Simulation summary

body-centered cubic niobium metal by HISS => bulk modulus B0 189 GPa; vs measured: bulk modulus 170 GPa
NaCl-type indium(III) phosphide, external pressure of 1 GPa by PBEsol => bulk modulus B0 90 GPa; vs measured: InP (NaCl, Fm-3m): bulk modulus 130 GPa (high-pressure phase, extrapolated to zero pressure, ADXD)
intermetallic Ru3CuAl2 (space group No. 156) by HSE06 => bulk modulus B0 207 GPa
intermetallic MgZrAg (space group No. 129) by HSE06 => bulk modulus B0 69 GPa
intermetallic ZrAgAl (space group No. 189), with the lattice vectors of ZrPtAl by r2SCAN (remark: doubtful: it relaxed to a cell whose proportions differ from the given one's by over 8%) => bulk modulus B0 153 GPa
lanthanum palladium germanide (LaPd3Ge) (space group No. 74) by PET-OMat-S (machine-learned potential) => bulk modulus B0 88 GPa
intermetallic V5Ga4 (space group No. 139) by PET-OMat-S (machine-learned potential) => bulk modulus B0 127 GPa
Ag2InGaS4 (space group P-3m1) by r2SCAN => bulk modulus B0 67 GPa
CaHfN2 (space group P4/nmm) by PBEsol => bulk modulus B0 128 GPa
NaSr3Pd (space group I4mm) by PET-MAD-S 1.6 (machine-learned potential) => bulk modulus B0 14 GPa
magnesium manganese fluoride (MgMnF6) (space group No. 149) by PBEsol => bulk modulus B0 65 GPa
cadmium zinc telluride (Cd2ZnTe3) (space group No. 156) by MACE-MPA-0 (machine-learned potential) => bulk modulus B0 37 GPa
Sr2TeBr2 (space group R-3m) by r²SCAN+D3(BJ) => bulk modulus B0 19 GPa
K4HF3 (space group No. 221) by PET-MAD-S 1.6 (machine-learned potential) => bulk modulus B0 29 GPa
intermetallic Ta4Mo3 (space group No. 107) by PET-OMAD-S (machine-learned potential) => bulk modulus B0 210 GPa
CeYNi2Bi2 (space group P-4m2) by PET-OMat-S (machine-learned potential) => bulk modulus B0 77 GPa